Calculated properties

rhombohedral Pb3Sn2Se2Te3 (No. 160) / PBEsol / ΔHf -0.40 eV/atom
VCl3 (C2/m), sheet, 2 layers / r2SCAN+D3(BJ) (remark: doubtful: this method may have relaxed the cell to another structure than the given one) / ionization potential 6.61 eV
SbP5 (Cm), As substituting for P (site 2 of 5), 1 in 30 / r2SCAN+D3(BJ) / a-axis lattice constant 13.17 angstrom / b-axis lattice constant 3.510 angstrom / unit-cell edge length c 5.667 angstrom / average distance from the dopant site to its 3 nearest neighbors 2.398 angstrom / per-atom volume change ΔV/V0 0.971 %
triclinic LiCl2 (No. 2), (100)-oriented surface, 17.5 Å film / BLYP+D3 / electron affinity 4.06 eV
triclinic TaSnPtS6 (No. 1) / r²SCAN (remark: doubtful: the cell's symmetry or starting geometry may have kept it from a lower structure) / DOS within ~0.4 eV of EF 0.322 states/eV per atom
Ni2Co3Ru5 (Amm2) / SevenNet-l3i5 (machine-learned potential) / speed of sound (shear waves, polycrystal) 2.767 km s⁻¹ / Debye temperature from elastic wave velocities 398.7 K
Ag4Cu3 (C2/m), (001) surface, 15.1 Å film / HISS / vacuum work function 4.05 eV
Ba2Au (I4/mcm), (100) surface, 15.7 Å film / HSE06 / theoretical band gap 0.00 eV
rhombohedral Ti2VMo2 (No. 166), (0001)-oriented surface, 9.0 Å film / HSE06 / vacuum work function 3.37 eV
NiRe2O8 (P-3m1) / r2SCAN+rVV10 / a-axis lattice constant 5.643 angstrom [experiment: a = 5.672 Å (single crystal, 295 K, single-crystal X-ray diffraction)]
tetragonal TaMo3 (No. 123), Pb(Mo) (site 1 of 4), 1 in 24 / r²SCAN / a-axis lattice constant 3.192 angstrom / unit-cell edge length c 12.87 angstrom / average distance from the dopant site to its 8 nearest neighbors 2.865 angstrom / per-atom volume change ΔV/V0 1.473 %
monoclinic KRb3AuBr2Cl (No. 6) / r²SCAN / bulk modulus B 14 GPa
hexagonal Sr2Pt3Zn6 (No. 189) / SG4 (remark: doubtful: it includes the strain energy of another functional's geometry) / ΔHf -0.40 eV/atom
trigonal TaMoAs2 (No. 164), (10-10)-oriented surface, 8.6 Å film / HISS+SOC / theoretical band gap 0.00 eV
InAlPAs (P-4m2), neutral Al-on-As antisite, 32-atom cell / r²SCAN / average outward displacement of the defect's nearest neighbors 0.077 angstrom / largest host-atom relaxation distance 0.131 angstrom
monoclinic CuCdGaS3 (No. 8), (010)-oriented surface, 5.7 Å film / r²SCAN / ionization potential 5.31 eV
Sr4CaAl9 (R-3m) / PBEsol / elastic modulus C33 97.33 GPa / elastic modulus C44 27.97 GPa / VRH Poisson's ratio 0.212
trigonal NaCuTiF6 (No. 149) / PBEsol / bulk modulus B 68 GPa
tetragonal NbCrN (No. 129), (110)-oriented surface, 6.4 Å film / mBEEF / vacuum work function 3.73 eV
rhombohedral IrPd3As8 (No. 148), (0001)-oriented surface, 10.4 Å film / PBEsol / DOS within ~0.2 eV of EF 0.514 states/eV per atom
cubic Ti6Ga2O (No. 225), V(Ga)^0, 36-atom cell / r²SCAN (remark: doubtful: the moment doesn't fit the electron count, so bands are partly filled on this k-mesh) / total magnetic moment per cell 3.554 Bohr magnetons / maximum site-projected spin moment 0.176 Bohr magnetons
monoclinic GaAl3N3P (No. 8), Si(Al) (site 3 of 6), 1 in 12 / N12 / ΔE_sub 1.76 eV
orthorhombic EuAg2Si2 (No. 69) / PBEsol / volume per atom 18.6 Å³ per atom [experiment: EuAg2Si2 (I4/mmm): volume = 19.37 Å³/atom (diffraction)]
tetragonal Ti2MoGe2 (No. 127) / r²SCAN / DOS within ~0.2 eV of EF 0.359 states/eV per atom
triclinic HgPF6Br (No. 1), 2D sheet, 2 layers / HSE06+D3 / mean NN distance 1.812 angstrom / thickness d from the bottommost to the topmost atom 10.99 angstrom / average interlayer distance d 6.404 angstrom
tetragonal ScTiCu4GaAl (No. 123), Ge(Al), 1 in 4 / HSE06 / ΔE_sub 0.52 eV
Mg4La2PdPt (Amm2) / HSE06 / volume per atom 23.7 Å³ per atom
tetragonal Li2AuSn2 (No. 141), (001)-oriented surface, 14.7 Å film / r²SCAN / mean NN distance 2.718 angstrom / distance between the top and bottom atomic planes of the slab 12.92 angstrom / shortest interatomic distance 2.673 angstrom
rhombohedral Ta6Nb (No. 148), (10-11)-oriented surface, 8.2 Å film / PBEsol / DOS within ~0.2 eV of EF 1.282 states/eV per atom
trigonal cadmium(II) oxide (No. 156), Zn(Cd) (site 2 of 6), 1 in 24 / PBEsol / ΔE_sub -0.74 eV
monoclinic ZrGa2Al3 (No. 15) / PET-MAD-S 1.6 (machine-learned potential) / volume per atom 17.0 Å³ per atom
BiTaO4 (Cm), (010) surface, 7.9 Å film / TM / theoretical band gap 3.11 eV [experiment: bulk BiTaO4 (phase not stated): band gap = 2.7 eV]